DFT results

| Formula | Symmetry | Case | expt. | Functional | Remark | Result |
|---|---|---|---|---|---|---|
| Fr2Na3I2Br3 | C2/m | - | - | PET-MAD-S 1.6 (machine-learned potential) | - | volume per atom 39.5 Å3/atom |
| orthorhombic Ba₂AgO₃ | Immm, #71 | - | - | HSE | - | softest optical mode frequency at q = 0 (negative if unstable) 81.36 1/cm |
| cubic VRh | Pm3̄m, #221 | - | VRh (P4/mmm): volume = 13.58 Å³/atom (diffraction) | BLYP | - | volume per atom 14.9 Å3/atom |
| tetragonal BeHg₄Se₅ | I4̄, #82 | - | - | PET-OMAD-S+D3(BJ) (machine-learned potential) | without LO-TO splitting | ω_max(Γ) 477 1/cm |
| gamma-SrRh₂As₂ | - | +3.6% [001] uniaxial strain | - | rev-vdW-DF2 | - | softest optical mode frequency at q = 0 (negative if unstable) 90.91 1/cm |
| tetragonal Mo₂PtRh | P4/mmm, #123 | - | - | GGA-PBEsol | - | calculated energy band gap 0.00 eV |
| Cd7S2Se3Te2 | R3m | - | - | PET-MAD-S 1.6+D3(BJ) (machine-learned potential) | - | volume per atom 29.0 Å3/atom |
| tetragonal Ti₂Rh | I4/mmm, #139 | -1% [001] uniaxial strain | - | PET-MAD-S 1.6 (machine-learned potential) | - | softest optical mode frequency at q = 0 (negative if unstable) 186.8 1/cm |
| tetragonal Ga₇NP₆ | I4̄m2, #119 | - | - | HSE | - | calculated smallest direct gap 1.634 eV |
| cubic Fr₂NaGaCl₆ | Fm3̄m, #225 | - | - | N12 | - | calculated energy band gap 2.88 eV |
| monoclinic ordered Si₀.₇₅Ge₀.₂₅ | C2/m, #12 | - | - | PET-MAD-S 1.6 (machine-learned potential) | - | heat of formation 0.02 eV/atom |
| rhombohedral GdGa₃O₆ | R3, #146 | - | - | r²SCAN | - | net magnetic moment μ 0.70 μB/atom |
| monoclinic ordered SnS₀.₂₅Te₀.₇₅ | C2/m, #12 | - | - | GGA-PBEsol | - | cell parameter a 14.42 Å; b-axis lattice constant 4.362 Å; lattice constant c 7.489 Å; mass density 6.361 g/cm3; average nearest-neighbour interatomic distance 3.000 Å; lattice parameter β (conventional cell) 99.64 deg |
| orthorhombic MoPd₅ | Cmmm, #65 | - | - | EAM (force field) | - | softest optical mode frequency at q = 0 (negative if unstable) 108.0 1/cm |
| hexagonal tantalum monosulfide | P6̄m2, #187 | - | - | r²SCAN | - | volume per atom 15.4 Å3/atom |
| tetragonal RuCu₃Al₄ | P4/mmm, #123 | - | - | SOGGA | - | softest optical mode frequency at q = 0 (negative if unstable) 102.4 1/cm |
| tetragonal InGa₃P₂Sb₂ | P4̄m2, #115 | - | - | r2SCAN+rVV10 | doubtful: it includes the strain energy of another functional's geometry | heat of formation -0.24 eV/atom |
| SrSiTeO6 | P-6c2 | - | - | MACE-MPA-0 (machine-learned potential) | - | volume per atom 13.4 Å3/atom |
| orthorhombic Ta₃Pd | Cmmm, #65 | - | - | HSEsol | - | calculated energy band gap 0.00 eV |
| CaZn3W4O16 | P2 | - | - | CAM-B3LYP | - | calculated smallest direct gap 7.821 eV |
| rhombohedral LaFe₂Si | R3̄m, #166 | - | - | MACE-MPA-0 (machine-learned potential) | - | heat of formation -0.37 eV/atom |
| orthorhombic aluminum tetraoxycarbide | Cmc2₁, #36 | - | formation enthalpy = -2303 kJ/mol, or -2.652 eV/atom (powder, 298.15 K, vapour pressure measurements) | SevenNet-0+D3(BJ) (machine-learned potential) | - | heat of formation -2.35 eV/atom |
| orthorhombic Bi₂GeO₅ | Cmc2₁, #36 | (001) plane strained biaxially by +3% | - | GGA-PBEsol | without LO-TO splitting | ω_max(Γ) 794 1/cm |
| tetragonal TiNbMn₂ | P4/mmm, #123 | - | - | GGA-PBEsol | - | longitudinal wave velocity of the polycrystalline aggregate 6.483 km s⁻¹; aggregate shear-wave velocity V_S 3.309 km s⁻¹; θ_D from the mean sound velocity 465.9 K |